With DFT-r2SCAN, we obtain for Mg3Lu4Al [P4/mmm] (-1.2% biaxial strain in the (001) plane) a lattice constant a of 3.603 Å, a lattice constant c of 14.97 Å, a density of 6.834 g/cm³, a mean distance to the nearest neighbour of 3.144 Å, a shortest distance from Mg to its first shell of neighbours of 3.186 Å and a longest distance from Mg to its first shell of neighbours of 3.855 Å.
Calculations on CaCuFeGe2 [I-4m2] (-2.4% biaxial strain in the (001) plane) with DFT-PBEsol (remark: not the ground state) yield a lattice constant a of 3.958 Å, a lattice constant c of 10.50 Å, a density of 6.153 g/cm³, a mean distance to the nearest neighbour of 2.525 Å, a shortest distance from Ca to its first shell of neighbours of 3.083 Å and a longest distance from Ca to its first shell of neighbours of 3.287 Å.
With r2SCAN+D3(BJ), we obtain for Nb2ZrSeTe5 [P3m1] (-2.4% biaxial strain in the (0001) plane) a lattice constant a of 3.642 Å, a lattice constant c of 20.46 Å, a density of 7.021 g/cm³, a mean distance to the nearest neighbour of 2.773 Å, a shortest distance from Nb to its first shell of neighbours of 2.612 Å and a longest distance from Nb to its first shell of neighbours of 2.807 Å.
Calculations on Ge2Si11C [Imm2] (+1.6% biaxial strain in the (100) plane) with DFT-r2SCAN yield a lattice constant a of 3.815 Å, a lattice constant b of 3.730 Å, a lattice constant c of 37.95 Å, a density of 2.868 g/cm³, a mean distance to the nearest neighbour of 2.300 Å and a shortest distance from C to its first shell of neighbours of 2.115 Å.
With DFT-r2SCAN, we obtain for Sc2MnCuSi4 [Amm2] (+2.4% biaxial strain in the (001) plane) a lattice constant a of 6.324 Å, a lattice constant b of 4.018 Å, a lattice constant c of 9.394 Å, a density of 4.463 g/cm³, a mean distance to the nearest neighbour of 2.485 Å and a shortest distance from Si to its first shell of neighbours of 2.389 Å.
With DFT-HSE06, we obtain for MgCu2GeSe4 [I-4] a lattice constant a of 5.671 Å, a lattice constant c of 11.37 Å, a density of 4.904 g/cm³ and a mean distance to the nearest neighbour of 2.422 Å.
Calculations on Co6CuAg [Pmm2] (at 10 GPa) with DFT-r2SCAN yield a lattice constant a of 4.059 Å, a lattice constant b of 5.076 Å, a lattice constant c of 4.337 Å, a density of 9.754 g/cm³, a mean distance to the nearest neighbour of 2.424 Å and a shortest distance from Co to its first shell of neighbours of 2.369 Å.
Calculations on CrRuIrGa [R3m] (+2% uniaxial strain along [1-100]) with DFT-r2SCAN yield a lattice constant a of 4.298 Å, a lattice constant c of 10.33 Å, a density of 12.67 g/cm³, a mean distance to the nearest neighbour of 2.582 Å, a shortest distance from Ru to its first shell of neighbours of 2.582 Å and a longest distance from Ru to its first shell of neighbours of 2.643 Å.
Calculations on PdSn3 [Cmce] (+1% biaxial strain in the (100) plane) with DFT-r2SCAN yield a lattice constant a of 17.18 Å, a lattice constant b of 6.574 Å, a lattice constant c of 6.598 Å, a density of 8.245 g/cm³, a mean distance to the nearest neighbour of 2.831 Å and a shortest distance from Pd to its first shell of neighbours of 2.816 Å. In the lab, PdSn3 (Cmce) shows a = 17.2, b = 6.47, c = 6.5 Å (diffraction, on the paper's own axes).
Calculations on rock-salt InN [Fm-3m] (at 1 GPa) with DFT-r2SCAN yield a lattice constant a of 4.654 Å, a density of 8.489 g/cm³, a mean distance to the nearest neighbour of 2.327 Å and a mean distance from the N site to its 6 nearest neighbours of 2.327 Å. When InN (P63mc) at ambient pressure is measured, the density is 6.88 g/cm³.
Calculations on Eu2Co3RuSi4 [C222] (+1% uniaxial strain along [010]) with DFT-PBEsol yield a lattice constant a of 5.560 Å, a lattice constant b of 9.969 Å, a lattice constant c of 5.561 Å, a density of 7.480 g/cm³, a mean distance to the nearest neighbour of 2.422 Å and a shortest distance from Ru to its first shell of neighbours of 2.324 Å.
With DFT-r2SCAN, we obtain for Hf3Zr3VBi2 [P-62m] a lattice constant a of 7.807 Å, a lattice constant c of 3.817 Å, a density of 10.53 g/cm³ and a mean distance to the nearest neighbour of 2.870 Å.
With DFT-PBEsol, we obtain for Ru2BC [P-6m2] a lattice constant a of 2.870 Å, a lattice constant c of 21.92 Å, a density of 9.554 g/cm³ and a mean distance to the nearest neighbour of 2.133 Å.
Calculations on TiFe3Al2 [P4/mmm] (-2.4% biaxial strain in the (001) plane) with DFT-PBEsol yield a lattice constant a of 2.812 Å, a lattice constant c of 8.744 Å, a density of 6.468 g/cm³, a mean distance to the nearest neighbour of 2.460 Å, a shortest distance from Ti to its first shell of neighbours of 2.467 Å and a longest distance from Ti to its first shell of neighbours of 2.467 Å.
With DFT-r2SCAN, we obtain for wolframite-type FeWO4 a lattice constant a of 4.679 Å, a lattice constant b of 5.686 Å, a lattice constant c of 4.958 Å, a density of 7.646 g/cm³, a mean distance to the nearest neighbour of 1.894 Å and a β of the conventional cell of 90.20 °. In experiments on FeWO4 (P2/c), a = 4.742, b = 5.722, c = 4.971 Å (synchrotron powder XRD, on the paper's own axes) and the density is 7.6 g/cm³ (ferberite).
With DFT-r2SCAN, we obtain for ordered Zr0.25Ti1.75N [Amm2] (+0.8% uniaxial strain along [100]) a lattice constant a of 6.178 Å, a lattice constant b of 6.990 Å, a lattice constant c of 7.156 Å, a density of 5.183 g/cm³, a mean distance to the nearest neighbour of 2.079 Å and a shortest distance from N to its first shell of neighbours of 2.042 Å.